formula  space group  case  functional  remark  result  experiment
KMnSe2  I-4m2, tetragonal  -  r²SCAN  -  net spin moment 1.00 μB per atom  -
GaSb3Se4Te2  R3m  +0.8% biaxial strain in the (0001) plane  r2SCAN+rVV10  -  energy relative to the unstrained structure 0.933 meV/atom; mean in-plane normal stress in the tension-positive convention 0.702 GPa  -
Cu2AuSn2  P3m1, trigonal  -  GGA-PBEsol  -  calculated electronic band gap 0.00 eV  -
Pd2In  R3m, rhombohedral  -  r²SCAN  -  electrical resistivity at 300 K 9.7 micro-ohm cm  -
Ca3AlN3  P4/mmm, tetragonal  +2% uniaxial strain along [001]  SG4  -  mean density of states in a window of roughly ±0.2 eV centred on E_F 0.400 states/eV per atom; energy relative to the unstrained structure 2.251 meV/atom; uniaxial stress (tension positive) 2.257 GPa  -
LaNiAl2  Cmcm  -  PET-OMat-S (machine-learned potential)  -  K_0 77 GPa  -
perovskite-type RbTaO3  -  -  HSE  -  volumetric mass density 7.992 g/cc; average distance from each atom to its closest neighbor 2.181 Å; cell length a 4.028 Å; mean distance between the rubidium site and the 12 closest atoms 2.848 Å  a = 4.041 Å (300 K, synchrotron powder XRD)
ZrTaAlC  P63mc, hexagonal  -  BEEF-vdW  -  average volume per atom 15.7 Å^3/atom  -
Al4PAsSb2  I-4, tetragonal  -  r²SCAN  without LO-TO splitting  highest optical phonon frequency at Γ 398 cm-1  -
Ga5P3Sb2  I-4m2  -  PET-OMAD-S (machine-learned potential)  -  heat of formation -0.24 eV/atom  -
Ti8Fe2ZnCd  I4/mmm  +1.5% uniaxial strain along [001]  r²SCAN  -  lowest zone-center optical phonon frequency (negative if imaginary) 105.0 cm-1  -
wurtzite CdO  -  -  r²SCAN  -  average volume per atom 16.2 Å^3/atom  CdO (Fm-3m): volume = 12.94 Å³/atom (diffraction)